## ScInN2, (010) film, about 9 Å thick
hybrid DFT (HSE06) results
calculated smallest direct gap: 2.911 eV

## monoclinic Bi₂Sb₂SeTe₅ in C2/m, 2D sheet, number of layers: 1
HSE06@PBE results
calculated smallest direct gap: 1.363 eV

## tetragonal Ca₃BN₃(110) slab in P4/mmm, 12.6 Å thick film
HSE06@PBE results
calculated smallest direct gap: 1.738 eV

## α-vanadium pentoxide
revTPSS results
calculated smallest direct gap: 2.107 eV
experiment: smallest direct gap 2.3 eV (powder, diffuse reflectance)

## LiSbF2Br2 in Pmn21, (100) surface, 7.8 Å film
DFT (LDA) results
calculated smallest direct gap: 3.048 eV

## theta-alumina
HSE06@PBE results
calculated smallest direct gap: 6.460 eV
experiment: Al2O3 (sapphire, R-3c): band gap 9.0 eV

## trigonal Zn₂SeS(112̄0) slab in P3m1, 7.8 Å thick film
PBE0+D3(BJ)-ATM results
calculated smallest direct gap: 4.145 eV

## tetragonal LaVO4 in I41/amd, (110) surface, 7.9 Å film
hybrid DFT (HSE06) results
calculated smallest direct gap: 4.370 eV